NiPS3 (C2/m, No. 12) | LDA | highest spin magnetic moment among all atomic sites: 0.906 μB [measured: ordered moment 1.05 μB (monoclinic layered honeycomb, for Ni, quoted from earlier experiment)]
ordered In0.5Al0.5N (R-3m, No. 166), biaxially strained by +0.5% in the (0001) plane | WC | average volume per atom: 10.5 A^3/atom
ordered Si0.5Ge2.5N4 (Pm, No. 6), biaxially strained by +1.5% in the (001) plane | r²SCAN | a: 8.082 angstrom | b-axis length: 3.100 angstrom | cell parameter along the c axis: 7.939 angstrom | density: 4.879 g/cm3 | ⟨dNN⟩: 1.815 angstrom | minimum first-shell distance around Si: 1.735 angstrom
GeSi3O8 (Cmmm), +1.6% biaxial strain in the (001) plane, other dimensions held | HSE06@PBE | calculated Eg^dir: 5.551 eV
LuIn2Bi2As (P-6m2) | LDA | electronic density of states near the Fermi level (within about 0.2 eV): 0.061 states/eV per atom
ordered InGa0.5Al0.5S3 (P-6m2, No. 187) | PW91 (remark: doubtful: it includes the strain energy of another functional's geometry) | formation enthalpy: -0.62 eV/atom
InAlAsP (P3m1) | GGA-PBE | min. optical phonon freq. at Γ (imag. as negative): 60.88 cm-1
ZrWO5 (I4mm, No. 107) | GGA-PBE (remark: doubtful) | reciprocal of the direction-averaged inverse hole effective mass: 1.606 m₀
Cd2AsCl (P3m1, No. 156) | GGA-PBE | formation enthalpy: -0.40 eV/atom
Ga5AlN6 (Cm), -3.6% uniaxial strain along [010], other dimensions held | revPBE+D3(BJ) | electron band mass: 0.21 m₀
WO3 (P21/c, No. 14) | TPSS (remark: doubtful) | electron band mass: 0.39 m₀
Pt3TeSSe4, sheet | HSE06@PBE (remark: doubtful) | electron affinity (EA): 4.41 eV